First-principles data

## Cu2PtCl4F2 (C2/m)
r2SCAN+rVV10 results
atomic volume: 20.2 Å3/atom

## BeClF (Cc)
DD-r2SCANH results
calculated band-gap energy: 10.44 eV

## Cs2NaGaF6 (Fm-3m)
r2SCAN results
atomic volume: 16.3 Å3/atom

## Tl2SnTe2 (R-3m)
r2SCAN+rVV10 results
mass per unit volume: 7.79 g/cm^3
cohesion energy: 2.94 eV/atom

## Rb2VO2(AsO4) (P-1)
r2SCAN results
shear modulus: 9 GPa
Young's modulus of elasticity: 24 GPa

## LiMn₂Al (F4̄3m)
r2SCAN results
atomic volume: 14.0 Å3/atom

## Ba₂NiIrO₆ (Fm3̄m)
r2SCAN+U results
calculated lowest direct bandgap: 1.11 eV

## Cs2PbAs2 (Ibam)
r2SCAN+rVV10 results
ΔE_f: -0.45 eV/atom

## Cs₂CoMnF₆ (Fm3̄m)
r2SCAN+rVV10 results
atomic volume: 15.3 Å3/atom

## Ti₃SnC (Pm3̄m)
r2SCAN results
compression modulus: 159 GPa

## KReO4 (I41/a)
PBE results
atomic volume: 18.4 Å3/atom
experiment: volume 16.92 Å³/atom (diffraction)

## Cs₂AuO₂Br (Cmcm)
r2SCAN+rVV10 results
ΔE_f: -1.28 eV/atom

## Ti₂B₂C (R3̄m)
PBE results
mass per unit volume: 4.66 g/cm^3
E_compound − E_competing phases: 3 meV atom⁻¹
cohesion energy: 7.15 eV/atom
DOS at the Fermi level: 0.11 per eV per atom

## NiTeO₄ (P2₁2₁2)
r2SCAN+U results
ΔE_f: -1.15 eV/atom

## ThB (Cmcm)
r2SCAN results
mass per unit volume: 9.76 g/cm^3
E_compound − E_competing phases: 77 meV atom⁻¹
cohesion energy: 6.40 eV/atom
DOS at the Fermi level: 0.81 per eV per atom

## Cs₂NaAgCl₆ (Fm3̄m)
r2SCAN+rVV10 results
magnetic moment: 0.00 Bohr magnetons per atom

## CsFeCrTe₂ (I4̄m2)
r2SCAN+rVV10 results
mass per unit volume: 5.54 g/cm^3
cohesion energy: 3.44 eV/atom
DOS at the Fermi level: 0.085 per eV per atom

## CuFe₂CrS₅ (Pnma)
r2SCAN results
calculated lowest direct bandgap: 0.28 eV

## Ba₂Ag₂BiSb (P6̄m2)
PBE results
mass per unit volume: 6.84 g/cm^3
E_compound − E_competing phases: 3 meV atom⁻¹
cohesion energy: 3.08 eV/atom
DOS at the Fermi level: 0.014 per eV per atom

## Eu₂PdTl (P4/mmm)
the Hubbard-I limit (on PBEsol, with multiplets scaled to measurement) results
valency of the f-element ion within the Hubbard-I approximation: 2

## SrSc₂Pt₃ (P6/mmm)
r2SCAN results
atomic volume: 21.0 Å3/atom

## Cu₄NiO₅ (Imm2)
r2SCAN results
magnetic moment: 0.00 Bohr magnetons per atom

## MoNTe (P4/nmm)
r2SCAN+rVV10 results
mass per unit volume: 7.37 g/cm^3
E_compound − E_competing phases: 264 meV atom⁻¹
cohesion energy: 4.63 eV/atom
DOS at the Fermi level: 0.40 per eV per atom

## Mn₂FeCl₆ (Pnnm)
HSE06 results
magnetic moment: 0.00 Bohr magnetons per atom

## K2C2O5 (Pmc21)
r2SCAN results
mass per unit volume: 2.29 g/cm^3
E_compound − E_competing phases: 8 meV atom⁻¹
cohesion energy: 5.20 eV/atom

## NaLi5F6 (P-3m1)
HSE06 results
calculated lowest direct bandgap: 10.02 eV
mass per unit volume: 2.71 g/cm^3
E_compound − E_competing phases: 25 meV atom⁻¹

## Os₂SbPTe₂ (P2₁), spin polarisation off
PBE results
mass per unit volume: 10.30 g/cm^3
cohesion energy: 4.79 eV/atom

## EuMnSi (P4/nmm)
r2SCAN results
magnetic moment: 0.00 Bohr magnetons per atom

## Sr₃NiCmO₆ (R3̄c)
r2SCAN results
remark: the magnetic order is undecided
maximum on-site magnetic moment: 6.13 Bohr magnetons
magnetisation μ_0M: 0.60 T
absolute DOS spin polarization at E_F: 100 %

## Cu2WO4 (Fd-3m)
PBE results
atomic volume: 80.8 Å3/atom
experiment: Cu2WO4 (P1): volume 12.58 Å³/atom (diffraction)

## LaBO3 (R-3c)
r2SCAN results
calculated lowest direct bandgap: 5.10 eV

## germanium dioxide (I4̄m2)
HSE06 results
ΔE_f: -1.68 eV/atom
experiment: GeO2 (hexagonal, P3121): formation enthalpy -537.6 kJ/mol